| Formula | Space group | Theory | Calculated VBM–CBM gap [eV] | expt. |
|---|---|---|---|---|
| tetragonal silver aluminum sulfide AgAlS2 | P42/m | r2SCAN+D3(BJ) | 3.27 | AgAlS2 (I-42d): band gap 3.13 eV (single crystal, room-temperature gap) |
| hexagonal TiZnSn intermetallic | P63/mmc | HSE12s | 0.00 | - |